DFT results

A free-standing 2D crystal of rhombohedral CuO₂ (space group R3̄m) (4 layers) was studied in r2SCAN+D3(BJ), where its density of states within about 0.2 eV of the Fermi level equals 1.044 states/eV per atom.
A neutral vacant Te site (next to 3 Pb and 3 Sr) in trigonal SrPb₂Te₃ (space group P3̄m1) (24-atom cell) was studied in r2SCAN, where its calculated widest gap near the Fermi level equals 0.864 eV and its calculated gap between filled and empty levels equals 0.864 eV.
Within HSE06, trigonal CaTlSbCl₆ (space group P312) is found to have a volume of 33.7 Å³ per atom.
Within PET-MAD-S 1.6 (machine-learned potential), La substituting for Ba in BaPt2Ga2 (space group I4/mmm) (1 in 5) is found to have a substitution energy of -0.82 eV.
Within r2SCAN+SOC, La3Co (space group Pnma) is found to have a calculated band gap of 0.00 eV. In experiments on it, the band gap is 0 eV (D0_11, a metal, no gap).
Within r2SCAN, the (100) surface of YAu2Ga2 (space group P4/nmm) (4.3 Å film) is found to have a calculated band gap of 0.00 eV.
Within HSE06, a (100)-oriented tetragonal TiV₃ surface (space group P4/nmm) (8.9 Å film) is found to have a density of states within about 0.2 eV of the Fermi level of 0.802 states/eV per atom.
a (110)-oriented tetragonal LaScZn₂ surface (space group P4/mmm) (7.3 Å film) was studied in HSE06, where its calculated band gap equals 0.00 eV.
Within mBEEF, a neutral Ti-on-Mg antisite (site 2 of 2) in cubic Mg₇TiH₁₆ (space group Fm3̄m) (24-atom cell) (remark: doubtful) is found to have a spin polarisation near the Fermi level of -12.77 %.
Within r2SCAN, a Zn substitutional on Al (next to 3 Al, 1 Hf and 12 Mn) in trigonal HfMn₈Al₃ (space group P3m1) (1 in 9) (remark: doubtful: the cells may be in different spin or electronic states, so their differences needn't come from the stated change) is found to have a substitution energy of 0.50 eV.
Within r2SCAN+rVV10, a neutral Co-on-Pt antisite in tetragonal PdPtCo₂Ge₂ (space group P4mm) (24-atom cell) is found to have a density of states within about 0.4 eV of the Fermi level of 0.540 states/eV per atom, a spin polarisation near the Fermi level of -57.27 %, a net spin moment of the cell of 8.14 μB and a largest spin moment on one atom of 1.490 μB.
Within PBEsol, a P substitutional on Al in chalcopyrite CuAlS₂ (1 in 8) is found to have a calculated widest gap near the Fermi level of 1.052 eV and a calculated gap between filled and empty levels of 1.052 eV. In the lab, undoped CuAlS2 (I-42d) shows a band gap of 3.5 eV (optical absorption and thermoreflectance).
Within HSE06, trigonal Pd₄Cu₃Al₂ (space group P3̄m1) (remark: doubtful: it includes the strain energy of another functional's geometry) is found to have a formation energy of -0.67 eV per atom.
Within HISS, a (110)-oriented tetragonal Y₃Ru₂Au surface (space group P4/mmm) (12.0 Å film) is found to have a work function of 3.49 eV.
ZrTi3S4Se4 (space group Cm) was studied in rVV10, where its formation energy equals -1.31 eV per atom.
A neutral interstitial H atom in cubic Nb₃Ru (space group Fm3̄m) (32-atom cell) was studied in r2SCAN, where its largest shift of a host atom equals 0.101 Å.